Calculated properties

Within r2SCAN+D3(BJ)-ATM, Hf2CN (space group No. 160) is found to have a calculated band-gap energy of 0.00 eV.
Within GW (G₀W₀@PBE), T2-MgAl2C2 (space group P-3m1) is found to have a calculated band-gap energy of 2.45 eV.
Within HSE06 hybrid DFT, ordered InAs0.75Sb0.25 (space group No. 121) is found to have a calculated band-gap energy of 0.34 eV.
Within GGA-PBEsol, B2 ScPt is found to have a calculated band-gap energy of 0.00 eV. As measured, it has a band gap of 0 eV (CsCl type, a metal, no gap).
NaCl-type strontium telluride was studied in PBEsol0, where its calculated band-gap energy equals 2.99 eV. When SrTe (Fm-3m) is measured, the smallest direct gap is 3.6 eV (optical spectroscopy).
diamond-cubic germanium (space group No. 227) (at 1 GPa) was studied in r2SCAN meta-GGA, where its calculated band-gap energy equals 0.47 eV.
HfV2NbN4 (space group No. 187) was studied in r2SCAN meta-GGA, where its calculated band-gap energy equals 0.00 eV.
marcasite iron disulfide (at 10 GPa) was studied in GW (G₀W₀@LDA) (remark: doubtful: the step to a band edge, which was taken from another method's bands, may not hold here), where its calculated band-gap energy equals 0.65 eV.
Within GGA-PBEsol, NaPb (space group No. 123) is found to have a calculated band-gap energy of 0.00 eV.
Within PBE0@PBE, InGa2AlAs4 (space group I-42m) is found to have a calculated band-gap energy of 1.82 eV.
Within LAK, GePbC2 (space group No. 115) is found to have a calculated band-gap energy of 0.37 eV.
Within PBE0, CsAu3Te2 (space group No. 164) is found to have a calculated band-gap energy of 3.25 eV.
Within GGA-PBE, ferroelectric sodium nitrite (+2.25% shear strain between [010] and [100]) is found to have a calculated band-gap energy of 2.45 eV. As measured, unstrained NaNO2 (Imm2) has an optical gap of 3.14 eV (293.15 K, optical absorption edge).
Within r2SCAN+D3(BJ), CaBe2P2 (space group No. 164) is found to have a calculated band-gap energy of 1.00 eV.
BN (space group P63/mmc) was studied in PBE0@PBE, where its calculated band-gap energy equals 3.31 eV. As measured, BN (phase not stated) has a band gap of 6.4 eV (300 K, indirect).
ZrWAl6 (space group No. 123) was studied in r2SCAN meta-GGA, where its calculated band-gap energy equals 0.00 eV.